First-principles data

| formula | space group | method | result | experiment |
|---|---|---|---|---|
| YPt2CuAl | I-4m2 | DFT (r2SCAN) | Al 3p electron count per atom (filled states) 2.2; E_F-referenced center of mass of the occupied Al 3p partial DOS -3.98 eV | - |
| Y8As3TeSe4 | R-3m | r²SCAN+rVV10 | unscreened plasma frequency 3.75 eV; v_F,rms 6.20 ×10⁵ m/s; λ × ρ_0 23.1 ×10⁻¹⁶ Ω m²; plasma frequency along the direction where it is lowest 3.62 eV; largest principal plasma frequency 4.00 eV; ρ_0λ along the best axis 20.3 ×10⁻¹⁶ Ω m² | - |
| Na3BaYb2BiSb2 | Amm2 | r²SCAN+rVV10 | average Bader volume of Na 10.0 Å³; average Bader volume of Ba 30.7 Å³; average Bader volume of Yb 22.3 Å³; average Bader volume of Bi 60.2 Å³; average Bader volume of Sb 53.7 Å³ | - |
| C14H10N4O6Zn | P-1, No. 2 | r²SCAN+rVV10 | electric field gradient V_zz at Zn -3.72 ×10²¹ V/m²; EFG asymmetry parameter η at the Zn site 0.66; modulus of the zinc nuclear quadrupole coupling e²Qq/h 11.0 MHz; highest Zn NQR frequency 3.08 MHz | - |
| KCrS2O8 | P-3, No. 147 | r²SCAN + SOC | MAE density -0.011 MJ/m³; magnetic anisotropy ΔE -0.011 meV per magnetic atom; total spin magnetisation (μ₀M_spin) 0.22 T | saturation moment per atom 0.25 μB (powder, 1.8 K, magnetisation against field) |
| Hg(OH)F | P212121 | hybrid DFT (HSE06) | calculated band-gap energy 2.84 eV | - |
| InCe3Tl3S8 | R-3m, No. 166 | r²SCAN+rVV10 | electric field gradient V_zz at Tl -8.29 ×10²¹ V/m²; EFG asymmetry parameter η at the Tl site 0.17; electric field gradient V_zz at In 0.14 ×10²¹ V/m²; EFG asymmetry parameter η at the In site 0.00; modulus of the indium nuclear quadrupole coupling e²Qq/h 2.68 MHz; highest In NQR frequency 0.447 MHz | - |
| Sr3Ba2As3 | P6_3/mcm, No. 193 | r²SCAN+rVV10 | electric field gradient V_zz at Ba 5.02 ×10²¹ V/m²; EFG asymmetry parameter η at the Ba site 0.00; modulus of the barium nuclear quadrupole coupling e²Qq/h 28.6 MHz; highest Ba NQR frequency 14.3 MHz; electric field gradient V_zz at Sr -7.62 ×10²¹ V/m²; EFG asymmetry parameter η at the Sr site 0.63 | - |
| AlFe14Si | P4/mmm, No. 123 | DFT (r2SCAN) | Fe 3d electron count per atom (filled states) 6.8; E_F-referenced center of mass of the occupied Fe 3d partial DOS -2.49 eV; Al 3p electron count per atom (filled states) 2.8; E_F-referenced center of mass of the occupied Al 3p partial DOS -3.77 eV; Si 3p electron count per atom (filled states) 3.3; E_F-referenced center of mass of the occupied Si 3p partial DOS -4.50 eV | - |
| In2Ag9Mg | P4/mmm, No. 123 | DFT (r2SCAN) | average Bader volume of Mg 6.2 Å³; average Bader volume of Ag 19.3 Å³; average Bader volume of In 18.4 Å³ | - |
| Zr2Tl3LiS6 | C2/m, No. 12 | DFT (r2SCAN) | volume per atom 23.5 Å^3/atom | - |
| Au2BiAs | R-3m | DFT (r2SCAN) | volume-normalized absorption cross section of a small nanosphere in water (400–700 nm) 8.4 μm²/μm³; volume-normalized absorption cross section of a small nanosphere in water (700–1350 nm) 1.9 μm²/μm³ | - |
| Au6MgGe2 | C2/m, No. 12 | DFT (r2SCAN) | ε_2 at 3 eV excluding the intraband (Drude) term 12; ε_2 at 5 eV excluding the intraband (Drude) term 5.2 | - |
| Bi2Rh3Te2 | P2_1/c, No. 14 | DFT (r2SCAN) | E_f -0.29 eV atom⁻¹ | - |
| LaSiF | Cmcm, No. 63 | DFT (r2SCAN) | λ at the reflectance dip 450 nm; minimum reflectance of the dip 30 % | - |
| CrMoW6 | Cmmm, No. 65 | DFT (r2SCAN) | L* (CIELAB colour) 79; CIE 1976 a* coordinate 0.00; CIELAB b* 0.00; CIELAB chroma C* 0.00 | - |
| Ra2Pu2O7 | Imma | r²SCAN+U | net spin moment 0.55 μB/atom | - |
| Sr2PdSb2 | C2/m | r²SCAN+rVV10 | average Bader volume of Sr 20.4 Å³; average Bader volume of Pd 27.8 Å³; average Bader volume of Sb 38.8 Å³ | - |
| Fe3Mo2Si | P6_3/mmc, No. 194 | DFT (r2SCAN) | ε_2 at 3 eV excluding the intraband (Drude) term 24; ε_2 at 5 eV excluding the intraband (Drude) term 9.8 | - |
| Cs3YBi2S6 | C2/m | r²SCAN+rVV10 | S 3p electron count per atom (filled states) 4.9; centre of gravity of the occupied S 3p states with respect to the top of the valence band -1.67 eV | - |
| AgSbTe | C2/m, No. 12 | r²SCAN+rVV10 | silver 4d density of states at the Fermi energy per eV per silver atom 0.070; antimony 5s density of states at the Fermi energy per eV per antimony atom 0.027; antimony 5p density of states at the Fermi energy per eV per antimony atom 0.17; tellurium 5s density of states at the Fermi energy per eV per tellurium atom 0.007; tellurium 5p density of states at the Fermi energy per eV per tellurium atom 0.33 | - |
| Ti4CoGa3 | Pmm2 | DFT (r2SCAN) | mean net atomic charge of Ti from Bader analysis 1.18 e; mean net atomic charge of Co from Bader analysis -1.31 e; mean net atomic charge of Ga from Bader analysis -1.14 e | - |
| Pd3Mg2Sc2 | R-3m, No. 166 | DFT (r2SCAN) | unscreened plasma frequency 4.27 eV; v_F,rms 4.78 ×10⁵ m/s; λ × ρ_0 14.5 ×10⁻¹⁶ Ω m²; plasma frequency along the direction where it is lowest 3.86 eV; largest principal plasma frequency 4.46 eV; ρ_0λ along the best axis 13.4 ×10⁻¹⁶ Ω m² | - |
| BiAgO2 | P6_3/mmc, No. 194 | hybrid DFT (HSE06) | calculated minimum direct band gap 2.69 eV; calculated band gap with SOC 1.26 eV; calculated direct band gap with SOC 2.47 eV | - |
| Al5Pd4Hf | P4/mmm, No. 123 | DFT (r2SCAN) | λ at the reflectance dip 420 nm; minimum reflectance of the dip 35 % | - |
| UPaK2S6 | P4/mmm, No. 123 | r²SCAN+rVV10 | modulus of the U atomic spin moment with SO coupling 1.06 μ_B | - |
| ZrRhPt6 | P4/mmm | DFT (r2SCAN) | N(E_F) including spin-orbit coupling 0.93 per eV per atom; E_coh with spin-orbit coupling 5.73 eV atom⁻¹ | - |
| PdCuF4 | Pc, No. 7 | DFT (r2SCAN) | electron density-of-states effective mass 8.8 mₑ; effective density of states in the conduction band at 300 K 6.6e+20 per cm³; gap to the next-higher conduction band in the same spin channel 0.41 eV; m_h 5.4 mₑ; hole density-of-states effective mass 5.3 mₑ; valence band effective density of states N_v at 300 K 3e+20 per cm³ | - |
| Rh3Ti2Y | P4/mmm, No. 123 | DFT (r2SCAN) | reflectivity at 450 nm 46 %; reflectivity at 550 nm 48 %; reflectivity at 633 nm 50 %; reflectivity at 650 nm 50 % | - |
| NaTlB2H8 | R-3m, No. 166 | hybrid DFT (HSE06) | calculated minimum direct band gap 5.70 eV; calculated band gap with SOC 4.74 eV; calculated direct band gap with SOC 5.26 eV | - |
| C14H18N2O5Zn | C2/c | r²SCAN+rVV10 shifted to the HSE06 gap | long-wavelength refractive index 1.74; electronic contribution to the dielectric constant 3.03; refractive index at 589 nm 1.77; Δn(λ → ∞) 0.222; birefringence (λ = 589 nm) 0.249; Abbe coefficient 32 | - |
| Mn2CaRb3F9 | P-3m1, No. 164 | r²SCAN+U | mean net atomic charge of Rb from Bader analysis 0.90 e; mean net atomic charge of Ca from Bader analysis 1.66 e; mean net atomic charge of Mn from Bader analysis 1.64 e; mean net atomic charge of F from Bader analysis -0.85 e | - |